First-principles data

| Formula | Symmetry | System | Functional | Remark | Atomic volume [Å³/atom] | experimental value |
|---|---|---|---|---|---|---|
| C5FeO5 | C2/c, monoclinic | external pressure of 3 GPa | r2SCAN+D3(BJ) | - | 12.8 | C5FeO5 (C2/c) at ambient pressure: volume = 16.01 Å³/atom (diffraction) |
| C32H30O8S2 | P-1, triclinic | - | PET-OMat-S+D3(BJ) (machine-learned potential) | doubtful: the cell isn't fully relaxed | 9.5 | volume = 9.78 Å³/atom (100 K, diffraction) |
| Mg3Zn4Si2 | P-62m, hexagonal | - | OFR2 | - | 16.3 | - |
| Cd2HgS2Te | I-4m2, tetragonal | - | r²SCAN | - | 28.6 | - |
| SrCaPdNiAs4 | P1, triclinic | -0.5% [100] uniaxial strain | PBEsol | - | 19.9 | - |
| cubic sodium selenoantimonate | - | external pressure of 3 GPa | CHGNet 0.3.0 (machine-learned potential) | - | 22.7 | Na3SbSe4 (I-43m) at ambient pressure: volume = 26.38 Å³/atom (diffraction) |
| Be2Si2P3As | C2, monoclinic | - | HSE06 | - | 17.1 | - |
| Ti3Ru4Ni2Al3 | P-3m1 | P-3m1 order with 33% unlike pairs | PET-OMat-S (machine-learned potential) | - | 13.7 | - |
| In4N3P | Pm, monoclinic | - | GFN1-xTB (tight binding) | - | 19.6 | - |
| strontium lanthanum gallate | I4mm, tetragonal | - | r²SCAN | - | 13.3 | - |
| La4GeAsTe2 | P2/m, monoclinic | (010) biaxial strain, ε = +0.5% | PET-MAD-S 1.6 (machine-learned potential) | - | 32.6 | - |
| Al5Ga3N8 | C222 | +0.75% uniaxial strain along [100] | r²SCAN | - | 8.7 | - |